compound & symmetry & system & method & result & lab value \\
\hline
CdCuSb & F-43m & on the lattice of MgCuSb & HSEsol & calculated bandgap energy 0.00 eV & - \\
monoclinic ordered Ga$_{0.75}$Al$_{0.25}$N & Pm & -1.5% biaxial strain in the (001) plane & GFN1-xTB (tight binding) & elastic strain energy 3.644 meV/atom; mean in-plane stress (negative in compression) -3.104 GPa & - \\
zincblende boron phosphide & F$\bar{4}$3m & - & PBE & volume per atom 11.7 Å3/atom & volume = 11.77 Å³/atom (diffraction) \\
hexagonal TaGe & P6$_3$/mmc & - & LDA & density of electronic states g(E) within roughly 0.2 eV on either side of the Fermi level 0.846 states/eV per atom; average Fermi velocity 4.054 10⁵ m/s & - \\
monoclinic ZrHfN & Pm & - & SCAN & density of electronic states g(E) within roughly 0.4 eV on either side of the Fermi level 0.430 states/eV per atom & - \\
tetragonal PdCoMn$_2$ & P4/mmm & +1% uniaxial strain along [001] & PBEsol & volume per atom 12.9 Å3/atom & - \\
trigonal Sn$_3$Ag$_5$Au$_4$ & P3m1 & - & PET-OMat-S (machine-learned potential) & formation energy from the elements -0.06 eV atom⁻¹ & - \\
rhombohedral SnCu$_3$CdSiO$_8$ & R3m & - & PET-OMat-S (machine-learned potential) & volume per atom 11.7 Å3/atom & - \\
orthorhombic W$_2$TeO$_9$ & Cmmm & - & HSE06@PBE & calculated minimum direct energy gap 3.124 eV & - \\
CuSb2Au & Cmmm & - & LDA (VWN) & calculated bandgap energy 0.00 eV & - \\
orthorhombic AlGaInN$_3$ & Cmc2$_1$ & +1.5% biaxial strain in the (010) plane, other dimensions held & PBEsol & elastic strain energy 6.464 meV/atom; mean in-plane stress (negative in compression) 5.646 GPa & - \\
trigonal MgGe$_2$ZrO$_5$ & P3m1 & +1.5% biaxial strain in the (0001) plane, other dimensions held & rVV10 & direction-averaged hole mass m$_h$ (harmonic mean) 4.470 m_e; elastic strain energy 5.489 meV/atom; mean in-plane stress (negative in compression) 3.686 GPa & - \\